Computed values

formula	symmetry	system	theory	remark	result	lab value
MgSb2Te4	R-3m	-	r2SCAN+rVV10	-	shear elastic modulus 20 GPa; modulus of elasticity in tension 49 GPa	-
Cu2MnAl Heusler alloy	Fm-3m, #225	transition: Curie	r2SCAN linear response	-	TC^MFA (linear response) 998 K; Weiss temperature from linear-response exchange parameters 998 K; magnon bandwidth from linear-response theory 183 meV	-
Cr2TeO6	P42/mnm	-	r2SCAN+U	-	bulk elastic modulus 222 GPa	-
monoclinic TiV3O9	C2/m, #12	-	r2SCAN+U	-	shear elastic modulus 54 GPa; modulus of elasticity in tension 142 GPa	-
Ti5In4Al	P4/mmm	-	r2SCAN	the magnetic order is undecided	net magnetization 0.00 Bohr magnetons per atom	-
tetragonal Ba2Nb5O9	P4/mmm, #123	-	isotropic Eliashberg theory in r2SCAN	-	isotropic Eliashberg Tc (r2SCAN, SOC-corrected where applicable) 0.0 K	-
Er3RuC4	Immm	-	r2SCAN	-	E_form -0.48 eV per atom	-
β-BiFeO3	Pnma, #62	-	r2SCAN+U	-	volume 12.0 Å³ per atom	BiFeO3 (R3c): volume 12.48 Å³/atom (diffraction)
tetragonal Zr4AuIn3	P4/mmm, #123	-	r2SCAN+rVV10	-	density ρ 8.94 g/cm3; formation energy ΔEcp relative to the most competing phases 8 meV per atom; cohesive energy Ec 4.94 eV per atom; density of states at the Fermi level 0.56 per eV per atom	-
Fe3Ir8	C2/m	-	PBEsol	-	mean spin polarization of the phonon-limited electrical conductivity 7 %; largest phonon-limited transport spin polarisation along any direction 19 %; absolute value of the average spin polarisation of the phonon-limited current 7 %; phonon contribution to the resistivity at T = 300 K along the best-conducting axis 32.56 μΩ-cm	-
orthorhombic NbMo5	Cmmm, #65	-	rev-vdW-DF2	-	density ρ 9.95 g/cm3; formation energy ΔEcp relative to the most competing phases 2 meV per atom; density of states at the Fermi level 0.54 per eV per atom	-
orthorhombic FeSi2	-	-	AMSET without the carriers' screening of phonons (r2SCAN's bands fitted to HSE06's, with spin-orbit coupling)	-	POP share of the total hole scattering rate at 600 K (pure crystal) 98 %; AMSET peak σS² along the most favorable axis divided by σS² along the least favorable axis at equal p-type doping and 600 K 2.2; AMSET best-axis power factor S²σ at optimal hole doping at 600 K 58.0 μW/(cm K²); AMSET-predicted p-type electrical conductivity at a carrier density of 10¹⁹ cm⁻³ and T = 600 K 113 S/cm; hole mobility at p = 10¹⁹ cm⁻³ and 600 K (AMSET) 71 cm² V⁻¹ s⁻¹	-
monoclinic Sc5GeS5	C2/m, #12	-	r2SCAN	-	volume 19.8 Å³ per atom	-
monoclinic LiGd2RuO6	P21/c, #14	-	HSE06	-	calculated smallest valence-to-conduction band separation at the same k-point 2.68 eV	-
tetragonal MgNbAg	P4/nmm, #129	-	r2SCAN	-	net magnetization 0.00 Bohr magnetons per atom	-
tetragonal Mn2B	-	-	r2SCAN	-	volume 9.2 Å³ per atom	volume 9.29 Å³/atom (diffraction)
tetragonal Cd2SiS4	I-42m, #121	-	r2SCAN's bands fitted to HSE06's (with spin-orbit coupling)	-	HSE06+SOC band gap of the bands used 3.29 eV	-
Sc4ZnIn3	P4/mmm	-	r2SCAN	-	E_form -0.51 eV per atom	-
Cu2HgSiTe3S	Cm	-	r2SCAN+rVV10	-	volume 25.3 Å³ per atom	-
tetragonal DyNbO4	-	-	PBE0	-	density ρ 7.19 g/cm3; formation energy ΔEcp relative to the most competing phases -101 meV per atom	-
Sr3MgTa2O9	P-3m1	-	ensemble Monte Carlo (on r2SCAN's valleys corrected by HSE06)	with imaginary phonons left out	electron vd,max 1.28 10⁷ cm/s; applied field needed to bring electrons to 90% of their highest drift velocity 1100 kV/cm; MC-simulated electron mobility μn along the applied field 44 cm² V⁻¹ s⁻¹; electron ⟨E⟩ at 300 kV/cm 0.065 eV; average electron velocity over the first 50 nm at 300 kV/cm 0.732 10⁷ cm/s; electron drift velocity at 300 kV/cm 0.75 10⁷ cm/s	-
tetragonal ordered HgTe0.75S0.25 (110) surface	P-4m2, #115	-	r2SCAN+rVV10	-	ionization potential 5.32 eV	-
monoclinic Cd2UO5	C2/c, #15	-	r2SCAN	-	net magnetization 0.00 Bohr magnetons per atom	-
Chevrel LiMo6Se8 (11-20) surface	-	-	r2SCAN	-	surface energy γ 0.40 J/m2	-